{"formula": "In3P2As", "sg": "C222", "xc": "r²SCAN", "volume [Å³/atom]": 26.6}
{"formula": "Na2HfBrI5", "sg": "I4mm", "xc": "PET-MAD-S 1.6 (machine-learned potential)", "volume [Å³/atom]": 43.8}
{"formula": "Ca2Se3", "sg": "I41md", "xc": "HSE", "volume [Å³/atom]": 24.9}
{"formula": "HfMo2SiC4", "sg": "P3m1", "xc": "optB86b-vdW", "volume [Å³/atom]": 12.8}
{"formula": "Al4Pt2MoTa", "sg": "Pmmm", "xc": "PET-OMAD-S (machine-learned potential)", "volume [Å³/atom]": 15.0}
{"formula": "HgTeSe2", "sg": "C2/m", "xc": "LDA", "remark": "doubtful: it relaxed to a cell whose proportions differ from the given one's by over 8%", "volume [Å³/atom]": 25.6}
{"formula": "CaMgPd2Ge2", "sg": "P-3m1", "xc": "GGA-PBEsol", "volume [Å³/atom]": 18.4}
{"formula": "InGaS3", "sg": "Cmc21", "xc": "r²SCAN+D3(BJ)", "volume [Å³/atom]": 22.3}
{"formula": "In3Cd3P3Se2S", "sg": "Cm", "case": "P = 1 GPa", "xc": "r²SCAN", "volume [Å³/atom]": 26.2}
{"formula": "ZrSi2C3", "sg": "Imm2", "case": "+3% uniaxial strain along [010]", "xc": "AM05", "volume [Å³/atom]": 12.1}
{"formula": "CsBa2O6At", "sg": "R-3", "xc": "PET-MAD-S 1.6 (machine-learned potential)", "volume [Å³/atom]": 19.7}
{"formula": "Zr3Y", "sg": "P63/mmc", "xc": "optB88-vdW", "volume [Å³/atom]": 24.8}
{"formula": "AlKO2", "sg": "C2", "xc": "r²SCAN", "volume [Å³/atom]": 18.8, "experiment": "AlKO2 (Pbca): volume 14.35 Å³/atom (diffraction)"}
{"formula": "Na2CoO2", "sg": "R-3m", "xc": "GGA-PBEsol", "volume [Å³/atom]": 14.0}
{"formula": "SnTiLi4O6", "sg": "C2/m", "xc": "GGA-PBEsol", "volume [Å³/atom]": 9.8}
{"formula": "Ti5NbC6", "sg": "P-3m1", "case": "-1.5% strain applied along the [0001] axis", "xc": "PET-MAD-S 1.6 (machine-learned potential)", "volume [Å³/atom]": 10.3}